Benchmark for Dy2CN2O2 (P-3m1)

### Lattice constant c
| source | value | notes |
|---|---|---|
| GGA-PBEsol | 8.105 Å | calculated |
| lab | 8.185 Å | powder X-ray diffraction |

### Lattice constant a
| source | value | notes |
|---|---|---|
| GGA-PBEsol | 3.693 Å | calculated |
| lab | 3.727 Å | powder X-ray diffraction |